When Se (P3221) is measured, the volume is 27.10 Å³/atom (diffraction). We ran GGA-PBE on trigonal Se and found that its volume is 29.3 Å³/atom.

When Al2SbCl (space group P-6m2) is calculated with rev-vdW-DF2, the volume is 26.7 Å³/atom.

We ran GW (G0W0@PBE) on LaOCl (space group P4/nmm) and found that its calculated band gap is 6.54 eV.

We ran DFT-LDA on VWCN (space group Pmm2) and found that its density of states within about 0.2 eV of the Fermi level is 0.140 states/eV per atom.

We ran DFT-LDA on WMo3S8 (space group Pmm2) and found that its hole mass (harmonic mean over directions) is 0.754 m_e.

When marcasite FeS2 (space group Pnnm) is calculated with r²SCAN, the lowest optical phonon at the zone centre (negative if imaginary) is 211.7 cm⁻¹.

We ran rigid-ion Morse (force field) on ordered BaZr0.5Ti0.5O3 (space group P4/mmm) (-0.8% axial strain in the [110] direction) and found that its energy relative to the unstrained cell is 0.691 meV/atom and its uniaxial stress, positive in tension is -2.002 GPa.

When InGa3Al2Sb6 (space group P3m1) is calculated with GGA-PBEsol, the volume is 29.8 Å³/atom.

When KBS2 (space group R3m) is calculated with HSE06@PBE, the calculated band gap is 1.22 eV.

When Zn2Sn3O8 (space group C2/m) (pressurized to 1.5 GPa) is calculated with GGA-PBEsol, the calculated smallest direct gap is 1.423 eV.

When Ag5FBr4 (space group I4/mmm) is calculated with GFN1-xTB (tight binding) (remark: without LO-TO splitting), the highest zone-center phonon is 251 cm-1.

We ran PET-OMAD-S (machine-learned potential) on Co3ZnSi5 (space group P3m1) and found that its volume is 12.8 Å³/atom.